1. cubic Sn3CdS4 [Pm-3m]: BLYP mean atomic volume 26.1 A^3/atom
2. orthorhombic MoSTe [Pmmn]: r2SCAN+D3(BJ) mean atomic volume 22.0 A^3/atom
3. tetragonal ordered BaSi0.75Ge0.25N2 [P-4]: GGA-PBEsol mean atomic volume 14.6 A^3/atom
4. CsSrCaO6I [R3]: SevenNet-0 (machine-learned potential) mean atomic volume 17.5 A^3/atom
5. orthorhombic Ti3MoZn2 [Cmmm]: HSE06 mean atomic volume 15.6 A^3/atom
6. FeMoO4Cl [P4/nmm]: optB88-vdW (remark: not the ground state) mean atomic volume 17.1 A^3/atom; vs observed: volume 16.24 Å³/atom (diffraction)
7. orthorhombic Li5Y3 [Amm2]: PET-OMat-S (machine-learned potential) mean atomic volume 24.9 A^3/atom
8. cubic ordered Mg0.5Zn0.5Sc2Se4 [F-43m]: rev-vdW-DF2 mean atomic volume 24.6 A^3/atom
9. lacunar spinel Ti4GaS8: SevenNet-l3i5 (machine-learned potential) mean atomic volume 19.3 A^3/atom
10. monoclinic Mo2CoNi3Si6 [Pm]: r²SCAN mean atomic volume 13.6 A^3/atom
11. orthorhombic HfTi2Mo9 [Immm]: GGA-PBEsol mean atomic volume 15.6 A^3/atom
12. trigonal Hf2TiSe6 [P-31m]: rev-vdW-DF2 mean atomic volume 23.7 A^3/atom
13. SrLa3LiMg [I4/mmm]: r²SCAN mean atomic volume 36.1 A^3/atom
14. monoclinic Sc5SiS5 [C2/m]: r2SCAN+D3(BJ) mean atomic volume 19.4 A^3/atom
15. hexagonal YNiIn [P-62m]: r²SCAN mean atomic volume 20.0 A^3/atom
16. monoclinic Mg6Te5Se [C2/m]: HSE06 mean atomic volume 25.1 A^3/atom
17. hexagonal PtPd [P-6m2]: PET-OMAD-S (machine-learned potential) mean atomic volume 14.8 A^3/atom
18. orthorhombic ordered Cd0.8Zn0.2S0.8Se0.2 [Imm2]: PET-OMat-S (machine-learned potential) mean atomic volume 25.6 A^3/atom
19. Ti3Mo2Pt [P4/mmm]: EAM (force field) mean atomic volume 16.4 A^3/atom
20. orthorhombic Co21Ni2Pt [Immm]: EAM (force field) mean atomic volume 11.2 A^3/atom
21. monoclinic Ir4AlIn2Sn3 [P2/m]: r²SCAN mean atomic volume 18.7 A^3/atom
22. monoclinic HfScAl3 [C2]: r²SCAN mean atomic volume 18.5 A^3/atom
23. monoclinic Sc2Rh3Sn2 [Cm]: GGA-PBEsol mean atomic volume 17.9 A^3/atom
24. tetragonal Sr4Ir3PtSi4 [I-42m]: GGA-PBEsol mean atomic volume 23.2 A^3/atom